Calculations on PdPtCd2 [P4/mmm, No. 123] with r²SCAN yield a V/N of 17 Å³ per atom.
With r2SCANh, we obtain for ordered ZnI1.5Br1.5 [C2, No. 5] a V/N of 38 Å³ per atom.
Calculations on Sr2FeMoO6 [I4/m] with r²SCAN yield a V/N of 12 Å³ per atom. When Sr2FeMoO6 (I4/mmm) is measured, the volume is 12.28 Å³/atom (diffraction).
Calculations on PdCu5Zn6 [P-3m1, No. 164] with r²SCAN yield a V/N of 13 Å³ per atom.
Calculations on YSb3Se6 [Pm, No. 6] with r²SCAN yield a V/N of 29 Å³ per atom.
With HSE, we obtain for LiCaCuSn2Te4 [R3m, No. 160] a V/N of 29 Å³ per atom.
Calculations on CuNi5S4 [C2, No. 5] with GGA-PBEsol yield a V/N of 13 Å³ per atom.
With r²SCAN, we obtain for In2Si2O7 [C2/m] a V/N of 12 Å³ per atom. In experiments on In2Si2O7 (C2/m), the volume is 11.89 Å³/atom (300 K, diffraction).
Calculations on VBO4 [P3121] with r2SCAN+U yield a V/N of 12 Å³ per atom.
Calculations on Ba2IrH5 [P4/nmm, No. 129] with r²SCAN yield a V/N of 16 Å³ per atom.
Calculations on ScZrN2 [P-3m1, No. 164] with r²SCAN yield a V/N of 12 Å³ per atom.
With r2SCAN+rVV10, we obtain for AgIn2AsTe2 [I-4m2] a V/N of 32 Å³ per atom.
With r2SCAN+U, we obtain for CuBe2CrO4 [P-3m1, No. 164] a V/N of 9 Å³ per atom.
With r²SCAN, we obtain for Na4Ga3Ti3O12I [P-43n, No. 218] a V/N of 18 Å³ per atom.
With r2SCAN+D4, we obtain for beta-GaSe a V/N of 25 Å³ per atom. When it is measured, the volume is 24.24 Å³/atom (diffraction).
With r²SCAN, we obtain for Y2Ti3O9 [P212121] a V/N of 12 Å³ per atom.
Calculations on TiNbRu2 [Fm-3m, No. 225] with r²SCAN yield a V/N of 15 Å³ per atom.
With HSE, we obtain for α-PbO2 [Pbcn, No. 60] a V/N of 14 Å³ per atom. When PbO2 (Pbcn) is measured, the volume is 13.49 Å³/atom (diffraction).
With r²SCAN, we obtain for Nb4C3O2 [C2/m, No. 12] a V/N of 12 Å³ per atom.
With r²SCAN, we obtain for Ti4ZnB4 [Immm] a V/N of 11 Å³ per atom.
With optB86b-vdW, we obtain for LiAl5 [Cmcm] a V/N of 16 Å³ per atom.
With HSE06+D3, we obtain for Ga2SiTe [I-42d, No. 122] a V/N of 25 Å³ per atom.
With r2SCAN+rVV10, we obtain for CaSnN2 [I-42d, No. 122] a V/N of 16 Å³ per atom.
With r²SCAN, we obtain for ScAs [P-6m2, No. 187] a V/N of 21 Å³ per atom. Experimentally, ScAs (Fm-3m) has a volume of 20.39 Å³/atom (diffraction).
Calculations on Ag2ZnSiTe4 [I-4] with r²SCAN yield a V/N of 30 Å³ per atom.
With r²SCAN, we obtain for Sr2Ti3SnO9 [Pm, No. 6] a V/N of 12 Å³ per atom.
Calculations on α-Mg2C3 with r2SCANh yield a V/N of 12 Å³ per atom.
With rev-vdW-DF2, we obtain for NaOCN [R3m] a V/N of 14 Å³ per atom. In the lab, NaOCN (R3m) shows a volume of 13.93 Å³/atom (diffraction).
Calculations on Ag2Ru3Te7 [Pmn21, No. 31] with r²SCAN yield a V/N of 23 Å³ per atom.
With r²SCAN, we obtain for CrGeO4 [Cmmm, No. 65] a V/N of 9 Å³ per atom.
Calculations on Cu4MgNb2Te8 [I-4m2] with r²SCAN yield a V/N of 30 Å³ per atom.
Calculations on Ba3Ga2Ge4 [C2/m] with r²SCAN yield a V/N of 27 Å³ per atom.